Computed values

Calculations on LaAgZnAs$_2$ (P3m1, trigonal) (+5.4% shear strain between [1-100] and [0001]) with MACE-MPA-0 (machine-learned potential) (remark: without LO-TO splitting) yield a top optical phonon of 178 cm⁻¹. With PBEsol, we obtain for Ir2Pd (I4/mmm) (remark: without LO-TO splitting) a top optical phonon of 195 cm⁻¹. Calculations on Na$_6$Cl$_5$Br (Cmmm, orthorhombic) with SevenNet-l3i5 (machine-learned potential) (remark: without LO-TO splitting) yield a top optical phonon of 177 cm⁻¹. Calculations on Mg$_4$AgBi$_2$Sb$_3$ (Pm, monoclinic) with PET-OMAD-S (machine-learned potential) (remark: without LO-TO splitting) yield a top optical phonon of 247 cm⁻¹. With PET-OMAD-S (machine-learned potential), we obtain for NaInSTe (Pmm2) (remark: without LO-TO splitting) a top optical phonon of 304 cm⁻¹. Calculations on In4AsN3 (P-43m) with LDA (remark: without LO-TO splitting) yield a top optical phonon of 477 cm⁻¹. With PBEsol, we obtain for Zn2SeTe (P3m1) (remark: without LO-TO splitting) a top optical phonon of 213 cm⁻¹. Calculations on rhombohedral GeSe (R3m) (-1% biaxial strain in the (0001) plane) with PET-MAD-S 1.6 (machine-learned potential) (remark: doubtful: it relaxed to a cell whose proportions differ from the given one's by over 8%; without LO-TO splitting) yield a top optical phonon of 185 cm⁻¹. In the lab, unstrained GeSe (gamma, hexagonal layered, P63mc) shows a highest zone-centre phonon of 269 cm⁻¹ (Raman spectroscopy). With PET-OMAD-S (machine-learned potential), we obtain for YPb$_2$TaO$_6$ (Amm2, orthorhombic) (+3% uniaxial strain along [010]) (remark: without LO-TO splitting) a top optical phonon of 775 cm⁻¹. Calculations on Sb2Se (P4/nmm) with PBE+D3(BJ) (remark: without LO-TO splitting) yield a top optical phonon of 148 cm⁻¹. Calculations on sphalerite ZnSe with PBEsol (remark: without LO-TO splitting) yield a top optical phonon of 210 cm⁻¹. When ZnSe (F-43m) is measured, the highest zone-centre phonon is 205 cm⁻¹ (zinc blende, powder, 300 K, Raman scattering). Calculations on YGa$_2$N$_3$ (Cmcm, orthorhombic) (on the lattice of YSc2N3) with PBE (remark: without LO-TO splitting) yield a top optical phonon of 664 cm⁻¹. With PET-OMat-S (machine-learned potential), we obtain for Nb3VB4 (Pm) (remark: without LO-TO splitting) a top optical phonon of 654 cm⁻¹. With PET-MAD-S 1.6 (machine-learned potential), we obtain for ordered CdS$_{0.375}$Se$_{0.625}$ (C2/m, monoclinic) (remark: without LO-TO splitting) a top optical phonon of 230 cm⁻¹. With r2SCAN, we obtain for ZrMoN$_2$ (P$\bar{6}$m2, hexagonal) (remark: without LO-TO splitting) a top optical phonon of 610 cm⁻¹. With r2SCAN, we obtain for Cs$_2$SiF$_6$ (Fm$\bar{3}$m, cubic) (on the lattice of Rb2SiF6) (remark: without LO-TO splitting) a top optical phonon of 734 cm⁻¹. In experiments on unstrained Cs2SiF6 (Fm-3m), the highest zone-centre phonon is 723 cm⁻¹ (powder, infrared absorption in Nujol mull).